Simulation summary

vdW-DF-cx predicts that monoclinic BiSbSe2Te (space group C2/m) (remark: doubtful: it includes the strain energy of another functional's geometry) has a ΔE_f of -0.27 eV atom⁻¹. PBE+D3(BJ) gives Al4In4Te2Se3S3 (space group P3m1) a ΔE_f of -0.50 eV atom⁻¹. PET-OMat-S (machine-learned potential) predicts that InGaTe2 (space group R-3m) has a ΔE_f of -0.25 eV atom⁻¹. LDA gives orthorhombic NiPdSi2 (space group Pmn21) (remark: doubtful: it includes the strain energy of another functional's geometry) a ΔE_f of -0.55 eV atom⁻¹. SevenNet-0+D3(BJ) (machine-learned potential) predicts that a sheet of Bi2Sb2SeTe5 (space group C2/m) (1 layer) has a ΔE_f of -0.15 eV atom⁻¹. PBE gives RuCuAl4 (space group P4/nmm) a ΔE_f of -0.26 eV atom⁻¹. AM05 predicts that orthorhombic FeSc3Y3P2 (space group Amm2) (remark: doubtful: it includes the strain energy of another functional's geometry) has a ΔE_f of -0.72 eV atom⁻¹. PBE predicts that β-tungsten diphosphide (remark: doubtful: it includes the strain energy of another functional's geometry) has a ΔE_f of -0.42 eV atom⁻¹. PBEsol gives rhombohedral GaInO3 (space group R3c) a ΔE_f of -1.79 eV atom⁻¹. r2SCAN+SOC predicts that hexagonal W2NbTaS4Se4 (space group P-6m2) (remark: doubtful: it includes the strain energy of another functional's geometry) has a ΔE_f of -0.89 eV atom⁻¹. LDA gives monoclinic Mo3TiTe8 (space group Pm) (remark: doubtful: it includes the strain energy of another functional's geometry) a ΔE_f of -0.30 eV atom⁻¹. PBE predicts that monoclinic AlGa2In2Sb3As2 (space group Cm) has a ΔE_f of -0.19 eV atom⁻¹. PBEsol predicts that cubic Ni3MgK4F12 (space group Im-3m) (remark: not the ground state) has a ΔE_f of -2.42 eV atom⁻¹. SevenNet-l3i5+D3(BJ) (machine-learned potential) predicts that monoclinic Hg3Sb2S2Cl8 (space group C2/m) has a ΔE_f of -0.77 eV atom⁻¹. PBEsol predicts that CsRbSe (space group P4/nmm) has a ΔE_f of -1.07 eV atom⁻¹. WC predicts that orthorhombic palladium disulfide (PdS2) (space group Pbca) has a ΔE_f of -0.38 eV atom⁻¹. In the lab, it shows a formation enthalpy of -81 kJ/mol (298 K, thermochemical tables). PBE+D3(BJ) gives monoclinic MoWS2Se2 (space group Pm) a ΔE_f of -0.80 eV atom⁻¹. MACE-MPA-0 (machine-learned potential) gives β-quartz germanium(IV) oxide a ΔE_f of -1.74 eV atom⁻¹. As measured, GeO2 (phase not stated) has a formation enthalpy of -580 kJ/mol, or -2.004 eV/atom (298 K). WC predicts that rhombohedral Bi2GaScO6 (space group R3) has a ΔE_f of -2.01 eV atom⁻¹. SevenNet-l3i5+D3(BJ) (machine-learned potential) gives tetragonal Sc2AsPO8 (space group I-4m2) a ΔE_f of -2.63 eV atom⁻¹. PBE predicts that orthorhombic NbScN2O (space group Cmmm) has a ΔE_f of -1.83 eV atom⁻¹. MACE-MPA-0+D3(BJ) (machine-learned potential) gives ScInO3 (space group R32) a ΔE_f of -2.76 eV atom⁻¹. LDA predicts that rhombohedral NbTaLi2O6 (space group R3) (remark: doubtful: it includes the strain energy of another functional's geometry) has a ΔE_f of -2.97 eV atom⁻¹. r2SCAN predicts that tetragonal NiCoVSi6 (space group I4mm) (remark: doubtful: it includes the strain energy of another functional's geometry) has a ΔE_f of -0.30 eV atom⁻¹. r2SCAN+rVV10 predicts that monoclinic SnZrS4 (space group P2/m) (remark: doubtful: it includes the strain energy of another functional's geometry) has a ΔE_f of -1.16 eV atom⁻¹. MACE-MPA-0+D3(BJ) (machine-learned potential) predicts that monoclinic ordered SnS0.5Se1.5 (space group Pm) has a ΔE_f of -0.44 eV atom⁻¹. SevenNet-l3i5 (machine-learned potential) gives hexagonal Mo3CrC2N2 (space group P-6m2) a ΔE_f of -0.22 eV atom⁻¹. MACE-MPA-0+D3(BJ) (machine-learned potential) gives monoclinic Ga5InTe5Se (space group Cm) a ΔE_f of -0.34 eV atom⁻¹. r2SCAN gives NaLiCl2 (space group P4/mmm) (remark: doubtful: it includes the strain energy of another functional's geometry) a ΔE_f of -2.05 eV atom⁻¹. PBE predicts that monoclinic BeMgO2 (space group Cm) has a ΔE_f of -2.56 eV atom⁻¹. PBE gives monoclinic ordered In0.5Al1.5O3 (space group Cm) a ΔE_f of -2.56 eV atom⁻¹. LDA gives CuPt-ordered GaP0.5As0.5 a ΔE_f of -0.36 eV atom⁻¹.